Computed values

wurtzite cadmium telluride, +1.6% biaxial strain parallel to (10-10); bond-order (force field); volume per atom 34.7 Å³ per atom [experimental value: unstrained CdTe (F-43m): volume = 34.01 Å³/atom (diffraction)]